DFT results

compound; space group; system; method; volume [Å³/atom]; measured
Ga5N2P2As; R3m; -; DFT (r2SCAN); 17.0; -
Mg₂SiTe₄; I4̄2m; -; DFT (r2SCAN); 34.7; -
AlGa₃Zn₂O₈; R3̄m; -1.5% isotropic strain within the (0001) plane; DFT (PBEsol); 9.9; -
RuYNaH₆; F4̄3m; -1.6% isotropic strain within the (111) plane; DFT (PBEsol); 9.1; -
K2PtCl6-type TiRb₂Cl₆; -; -; BLYP; 31.8; volume 27.13 Å³/atom (diffraction)
Sn₂S₃; C2/m; -; DFT (LDA); 21.8; Sn2S3 (Pnma): volume 23.28 Å³/atom (diffraction)
Ca₄AsSbO; I4mm; -; vdW-DF; 25.4; -
CdZn4Se4Te; Imm2; at 1 GPa; DFT (r2SCAN); 24.6; -
BC8 Si; -; -; SG4; 17.6; volume 18.26 Å³/atom (diffraction)
CuTa₃; Cmmm; -; PET-OMAD-S (machine-learned potential); 16.2; -
SnSrSeO₆; P312; -; SevenNet-0+D3(BJ) (machine-learned potential); 13.9; -
GaCuHf₄; I422; -; r2SCAN-L; 19.0; -
HgCu₂SiSe₂Te₂; C2; -; PET-MAD-S 1.6 (machine-learned potential); 25.2; -
alpha-Cr₂Ti; -; -; revTPSS; 12.9; Cr2Ti (P63/mmc): volume 14.05 Å³/atom (diffraction)
Hf3CN2; I4/mmm; -; DFT (PBEsol); 11.6; -
ScHfSnN; P-3m1; -; r2SCAN+SOC; 16.7; -
Al₂GaB₂Sb₅; R3m; -; DFT (PBEsol); 24.3; -
Ag₂Sr₂PAs; P6̄m2; under 2 GPa pressure; hybrid DFT (HSE06); 23.4; -
ZrMgF₆; Fm3̄m; -; SOGGA; 15.8; -
Ni₈La₂SiGe; Immm; -; hybrid DFT (HSE06); 14.3; -
SnNiRhHf; F4̄3m; -; DFT (PBEsol); 15.9; -
Au₂Ba; P6/mmm; -; mBEEF; 28.7; volume 27.44 Å³/atom (diffraction)
L12 Cu₃Pd; Pm3̄m; under 3 GPa pressure; PET-MAD-S 1.6 (machine-learned potential); 12.1; Cu3Pd (Pm-3m) at ambient pressure: volume 12.56 Å³/atom (diffraction)
3R-MoSe₂; R3m; [11̄00] axis strained uniaxially by +1%; GFN1-xTB (tight binding); 20.3; -
Ga₃Au₆Nb₂Ta; Cmmm; -; PET-OMAD-S (machine-learned potential); 16.7; -
MgLi₂Cl₄; Cmmm; -; r2SCAN+D3(BJ); 18.9; -
Ca₄PBr₅; C2/m; -; DFT (PBEsol); 29.7; -
Sb₂S₃; P2₁/c; -; rVV10; 26.6; Sb2S3 (Pnma): volume 24.37 Å³/atom (diffraction)
ScY₂MgP; P4/mmm; -; SCAN+rVV10; 28.0; -
NbNi3; Pm-3n; -; DFT (PBEsol); 12.1; NbNi3 (Pmmn): volume 12.32 Å³/atom (diffraction)
K₂GeBr₄; C2/m; -; PET-MAD-S 1.6 (machine-learned potential); 31.9; -
zincblende AlN; -; -; optB88-vdW; 10.8; AlN (P63mc): volume 10.43 Å³/atom (diffraction)